First-principles data

r²SCAN with HSE06 band edges gives a vacancy on the Si sublattice (V_Si) in monoclinic Ho2Si4CN6 (space group #14) (atomic position 4e: 0.18, 0.23, 0.66) (remark: further charges may be stable; 4f levels left out) a transition level above valence band (+4/+2) of 0.62 eV, a transition level below conduction band (+4/+2) of 3.80 eV, a transition level above valence band (+2/-3) of 2.34 eV, a transition level below conduction band (+2/-3) of 2.08 eV, a transition level above valence band (-3/-4) of 2.53 eV and a transition level below conduction band (-3/-4) of 1.90 eV. HSE06 predicts that the (100) surface of cubic Ba2DyNbO6 (space group #225) (DyNbO4 termination above O, from the bulk band edges) (remark: 4f levels left out) has an ionization potential of 6.17 eV. r²SCAN+rVV10 predicts that the (100) surface of orthorhombic SnBrCl (space group #62) (Cl termination above Sn) has a surface energy of 0.19 J/m². r²SCAN with HSE06 band edges gives interstitial O in H-type La2Si2O7 (space group P-1) a unpaired electrons (charge +2) of 0.00, a unpaired electrons (charge +1) of 1, a unpaired electrons (charge 0) of 0.00 and a unpaired electrons (charge -2) of 0.00. DD-RSH-CAM predicts that a S antisite on the W site (S_W) in orthorhombic WMoS4 (space group #38) has a transition level above valence band (0/-1) of 0.69 eV, a transition level below conduction band (0/-1) of 0.88 eV, a transition level above valence band (-1/-2) of 1.38 eV and a transition level below conduction band (-1/-2) of 0.20 eV. r²SCAN with HSE06 band edges gives a vacancy on the K sublattice (V_K) in monoclinic K3Cd2SbO6 (space group #12) (4g site at (0, 0.32, 0), under growth conditions most favorable to the defect) (remark: further charges may be stable) a formation energy with Fermi level at valence band top (charge +1) of 1.24 eV, a formation energy with Fermi level at valence band top (charge 0) of 1.10 eV and a formation energy with Fermi level at valence band top (charge -1) of 1.96 eV. r2SCAN gives a random alloy of Sc0.75Y0.25VO4 (space group I41/amd) a mean nearest neighbour distances (Sc–O) of 2.26 Å and a mean nearest neighbour distances (Y–O) of 2.35 Å. HSE06 predicts that a vacancy on the Ga sublattice (V_Ga) in ordered inverse spinel MgGa2O4 (space group #91) (crystallographic site 4b, atomic coordinates (0.5, 0.24, 0)) has a transition level above valence band (-2/-3) of 2.57 eV and a transition level below conduction band (-2/-3) of 2.18 eV. r2SCAN gives SnB4O7 (space group Pmn21) a calculated band gap of 4.06 eV. r2SCAN predicts that Ba2Ta15O32 (space group R-3) has a states at Fermi level with spin-orbit coupling of 0.21 per eV per atom. r2SCAN gives a neutral vacancy on the Ni sublattice (V_Ni) in cubic Ta3Ni2Si (space group #227) (in the nickel-rich limit) a formation energy of 2.34 eV. HSE06 predicts that the Si-Zn pair (Si_i–Zn_Si) in Si (remark: Zn_Si–Si_i(+2) has rearranged away from the named sites) has a binding energy (positive if they attract) (Zn_Si(0) + Si_i(+2) → Zn_Si–Si_i(+2)) of 3.63 eV. r²SCAN+rVV10 with HSE06 band edges predicts that an Y self-interstitial (Y_i) in monoclinic YScSe3 (space group #12) (remark: further charges may be stable) has a unpaired electrons (charge +3) of 0.00 and a unpaired electrons (charge +2) of 1. r²SCAN with HSE06 band edges predicts that O on P's site in chalcopyrite ZnGeP2 (space group I-42d) has a zero phonon line (electron capture at charge 0) of 0.96 eV, a relaxation energy (electron capture at charge 0) of 0.43 eV, a mean phonon energy (electron capture at charge 0) of 28 meV, a lower bound on the Huang Rhys factor (electron capture at charge 0) of 15.4, a classical barrier to nonradiative capture (electron capture at charge 0) of 0.17 eV and an emission peak if radiative (electron capture at charge 0) of 0.53 eV. r²SCAN+rVV10 with HSE06 band edges gives interstitial Se in BaB2Se4 (space group Cc) a zero phonon line (electron capture at charge +2) of 2.21 eV, a relaxation energy (electron capture at charge +2) of 0.86 eV, a mean phonon energy (electron capture at charge +2) of 27 meV, a lower bound on the Huang Rhys factor (electron capture at charge +2) of 31.5, a classical barrier to nonradiative capture (electron capture at charge +2) of 0.53 eV and an emission peak if radiative (electron capture at charge +2) of 1.35 eV. r²SCAN+rVV10 predicts that the (100) surface of orthorhombic K2ReOCl5 (space group #62) (a half layer of Cl termination above Cl, from the bulk band edges) has an electron affinity of 4.57 eV. r2SCAN predicts that the (110) surface of cubic Zn4Se3S (space group #215) (Zn2Se2 termination above Zn2SeS, from the bulk band edges) has an ionization potential of 6.06 eV. r2SCAN gives the (10-14) surface of rhombohedral CaAl2As2O7 (space group #155) (O termination above Al, O and O, from the bulk band edges) an electron affinity of 1.61 eV. r²SCAN with HSE06 band edges gives La on Ca's site in Ca5Si2N6 (space group C2/m) (site 4g at 0 0.19 0, in the growth that favours it most) (remark: further charges may be stable) a formation energy with Fermi level at valence band top (charge +1) of -1.93 eV. HSE06 predicts that Ba on the Rb site (Ba_Rb) in orthorhombic Rb2Mg5As4 (space group #63) has a transition level above valence band (+1/0) of 2.09 eV and a transition level below conduction band (+1/0) of 0.02 eV. DD-RSH-CAM gives Mg on La's site in LaBi3Te6 (space group P21/m) (remark: further charges may be stable) a transition level above valence band (+1/-1) of 0.22 eV and a transition level below conduction band (+1/-1) of 0.85 eV. r²SCAN+rVV10 with HSE06 band edges gives an O self-interstitial (O_i) in triclinic Au(SeO3)Cl (space group #2) a transition level above valence band (+1/0) of 0.54 eV and a transition level below conduction band (+1/0) of 2.22 eV. r2SCAN predicts that the (100) surface of orthorhombic BaCoOS (space group #63) (BaCoOS termination above BaCoOS) has an outer atoms move out from slab middle (Co) of -0.37 Å, an outer atoms move out from slab middle (Ba) of -0.09 Å, an outer atoms move out from slab middle (S) of 0.12 Å and an outer atoms move out from slab middle (O) of -0.19 Å. r²SCAN+rVV10 with HSE06 band edges gives Te on Ga's site in defect chalcopyrite ZnGa2Te4 (space group I-4) (site 2c at 0 0.5 0.25) an emission width at 300 K (hole capture at charge -1) of 0.24 eV. DD-RSH-CAM predicts that Sb on Ag's site in Ag3SbSe4 (space group Pmn21) (remark: further charges may be stable; From another starting structure this defect rearranged the whole cell, so a lower form exists, its energies are upper limits, and its levels may be wrong) has a transition level above valence band (+2/+1) of 1.02 eV, a transition level below conduction band (+2/+1) of 0.06 eV, a transition level above valence band (+1/0) of 1.06 eV and a transition level below conduction band (+1/0) of 0.01 eV. r2SCAN predicts that Li on Zn's site next to a vacancy of Se in zinc-blende ZnSe (space group F-43m) has a binding energy (positive if they attract) (Li_Zn(-1) + v_Se(+2) → Li_Zn–v_Se(+1)) of 0.97 eV and a binding energy (positive if they attract) (Li_Zn(-1) + v_Se(0) → Li_Zn–v_Se(-1)) of 0.46 eV. r²SCAN+rVV10 with HSE06 band edges gives a vacancy on the Te sublattice (V_Te) in rhombohedral Mg4TeSe3 (space group #160) (Δμ at the growth limit of lowest defect ΔH_f) a formation energy with Fermi level at valence band top (charge +2) of -0.49 eV, a formation energy with Fermi level at valence band top (charge +1) of 0.30 eV, a formation energy with Fermi level at valence band top (charge 0) of 1.16 eV, a formation energy with Fermi level at valence band top (charge -1) of 3.66 eV and a formation energy with Fermi level at valence band top (charge -2) of 6.82 eV. r2SCAN gives an isolated Sc solute atom in cubic Ti7VN8 (space group #225) (remark: it replaces Ti; with a chemical potential of -2.86 eV for the replaced atom) a heat of solution from its element of -3.25 eV. r2SCAN gives the (100) surface of cubic NiTe2 (space group #205) (Te termination above Ni) a work function of 4.69 eV. Experiment gives NiTe2 (P-3m1) a work function of 4.5 eV (single crystal, (0001) face, 300 K, low-energy cutoff in two-photon photoemission). r²SCAN+rVV10 gives the (021) surface of triclinic AlPSe3S (space group #1) (2 Se termination above AlP, from the bulk band edges) an electron affinity of 4.78 eV. r²SCAN with HSE06 band edges gives Li on Ca's site in Ca2Al2Sn2O9 (space group Pbcn) (remark: further charges may be stable) an emission width at 300 K (electron capture at charge 0) of 0.72 eV. HSE06 on a learned potential's paths gives O migration by the vacancy mechanism in Ca2MgWO6 (space group P21/c) (charge: -2, path: the easiest) a migration barrier of 1.37 eV.